First-principles data

In the lab, unstrained Bi2Te1.5S1.5 (alloy, R-3m) shows a band gap of 0.2 eV (ARPES at 10-80 K). PBE0 predicts that Bi4S3Te3 in R3m (+1% biaxial strain in the (0001) plane) has a computed bandgap energy of 1.1 eV. SevenNet-l3i5 (machine-learned potential) gives Cd2Hf in P63/mmc, #194 a formation enthalpy of 0.1 eV per atom. r2SCAN meta-GGA gives Ni2Ge (dinickel germanide) in P63/mmc, #194 (P = 6 GPa) an average volume per atom of 11 Å³/atom. DFT (PBEsol) predicts that Ir3Gd in R-3m, #166 has a crystal density of 17.51 g/cm³, a ⟨d_NN⟩ of 2.721 Å, a unit-cell parameter a of 5.265 Å, a unit-cell parameter c of 26.09 Å and a mean radius of the first coordination shell around the gadolinium site of 3.241 Å. PET-OMat-S (machine-learned potential) gives Sn5Si6 in C2/c (at 8 GPa) an average volume per atom of 20 Å³/atom. GFN1-xTB (tight binding) predicts that HfSi5N8 in Pm, #6 has an average volume per atom of 12 Å³/atom. Measurements on Ba2PCl (R-3m) find a volume of 35.15 Å³/atom (diffraction). revPBE+D3(BJ) predicts that Ba2PCl in R-3m, #166 has an average volume per atom of 35 Å³/atom. DFT (PBEsol) predicts that In2GaAlO6 in P-6m2 (at 4 GPa) has a hole effective mass (harmonic mean over directions) of 1.780 m_0. DFT (PBEsol) predicts that Mo2SiN in P4/mmm, #123 has a density of electronic states g(E) within roughly 0.2 eV on either side of the Fermi level of 0.898 states/eV per atom and an average Fermi velocity of 3.481 10⁵ m/s. PET-OMat-S (machine-learned potential) gives NiCo3Si8 in C2/m, #12 (uniaxially strained by +1% along [100]) a strain energy of 0.682 meV atom⁻¹ and a uniaxial stress σ (positive in tension) of 1.645 GPa. HSE06@PBE predicts that WAl6O12 in R-3, #148 has a computed smallest direct gap of 5.057 eV. SevenNet-0 (machine-learned potential) gives ZrHfCa2O6 in P4/mmm, #123 a softest optical mode frequency at q = 0 (negative if unstable) of -160.7 cm-1.